Simulation summary

- MgLa2GeO6 (R-3): DD-RSH-CAM calculated maximum gap around the Fermi energy 7.380 eV, calculated gap between the highest occupied and lowest unoccupied levels 7.380 eV
- silver tetrathiophosphate (Ag3PS4) (Pmn21), Sn_Ag (site 1 of 2), 1/12 substitution: WC (remark: doubtful: it includes the strain energy of another functional's geometry) substitution energy 0.3 eV
- CaPbHf2O6 (Imm2): DFT-HSE06 calculated maximum gap around the Fermi energy 4.492 eV, calculated gap between the highest occupied and lowest unoccupied levels 4.492 eV
- ordered Cs1.5Rb0.5KSb (P3m1), Ca_K (site 1 of 2), 1/8 substitution: MACE-MPA-0+D3(BJ) (machine-learned potential) substitution energy -0.6 eV
- CuInSnSe4 (I-4): revM06 calculated bandgap energy 3.0 eV; vs experiment: CuInSnSe4 (tetragonal): band gap 0.71 eV
- IrCo4Ag3(11-20) (P3m1), 4.0 Å slab: DFT-HSE06 (remark: doubtful: it includes the strain energy of another functional's geometry) specific surface energy 1.5 J m⁻²
- Hf3Co2NiSi3(11-20) (P3m1), 5.9 Å slab: DFT-HSE06 electronic DOS in a window of about ±0.2 eV centered on the Fermi energy 0.506 states/eV per atom
- CoAlCl6, V_Cl⁰ in a sheet, 32-atom host supercell: DFT-r2SCAN (remark: doubtful: the run may have ended in a false, metastable or unconverged electronic or spin state) z_max − z_min of the atomic positions 2.944 Å, avg. 1NN radial relaxation around the defect (+ outward, − inward) 0.292 Å, largest displacement of a host atom 0.360 Å
- Hf3InN (Cmcm), V_Hf⁰ (15-fold site), 30-atom host supercell: DFT-r2SCAN electronic DOS in a window of about ±0.4 eV centered on the Fermi energy 0.504 states/eV per atom
- wurtzite cadmium telluride(10-10), 11.9 Å slab: r²SCAN+rVV10 ionization potential (IP) 5.6 eV; vs experiment: CdTe (F-43m): ionisation energy 5.7 eV
- PdPtGe (P4/nmm): DFT-r2SCAN formation energy per atom -0.5 eV/atom
- Ag2CdSnS2Se2 (Fmm2), O substituting for S, 1 in 8: SevenNet-0 (machine-learned potential) substitution energy -0.6 eV
- Ti2Rh9Zn (P4/mmm): optPBE-vdW electronic DOS in a window of about ±0.4 eV centered on the Fermi energy 0.922 states/eV per atom
- Rb4IrO4(100) (I4/m), 12.2 Å slab: DFT (LDA) (remark: not the ground state) electron affinity χ 1.0 eV
- hexagonal YGaO3 (P63cm), P_Ga, 1/6 substitution: DD-r²SCANH calculated maximum gap around the Fermi energy 4.414 eV, calculated gap between the highest occupied and lowest unoccupied levels 4.414 eV
- MgLaCuZn (F-43m), (110) surface, 9.7 Å film: MS-PBEl electronic DOS in a window of about ±0.2 eV centered on the Fermi energy 0.589 states/eV per atom
- Mg2Sc2Ir4B (I4/mmm), Al_Mg, 1/8 substitution: HSE12 electronic DOS in a window of about ±0.4 eV centered on the Fermi energy 0.177 states/eV per atom
- zinc tungstate (ZnWO4) (I41/a): DFT-r2SCAN formation energy per atom -2.0 eV/atom; vs experiment: ZnWO4 (P2/c): formation enthalpy -1231 kJ/mol, or -2.126 eV/atom (298 K, Kubaschewski's thermochemical tables)
- ordered In0.4Al0.6P(11-20) (R3m), 6.0 Å slab: DFT-r2SCAN ionization potential (IP) 5.7 eV
- Ti5TaCo4 (P4/mmm): DFT-PBEsol lowest Γ-point phonon frequency excluding acoustic modes (imaginary reported as negative) 56.95 1/cm
- tantalum mononitride (TaN) (P-62m), (10-10) surface plane, 7.5 Å slab: DFT-r2SCAN specific surface energy 2.9 J m⁻²
- LaMn2GeSi(100) (I4mm), 4.0 Å slab: DFT-PBEsol nearest-neighbor distance averaged over all atoms 2.501 Å, vertical distance between the film's topmost and bottommost nuclei 2.914 Å, separation of the closest pair of atoms 2.306 Å
- Zn2Ge3O8, slab cut parallel to the (100) plane, thickness ≈ 10 Å, indices referred to the ordered cell, Cd substituted for the outermost Zn: DFT (LDA) electron affinity χ 3.5 eV
- TaMo15 (Pm-3m), neutral H interstitial, 32-atom cell, Ta-rich: DFT-r2SCAN energy of formation 0.5 eV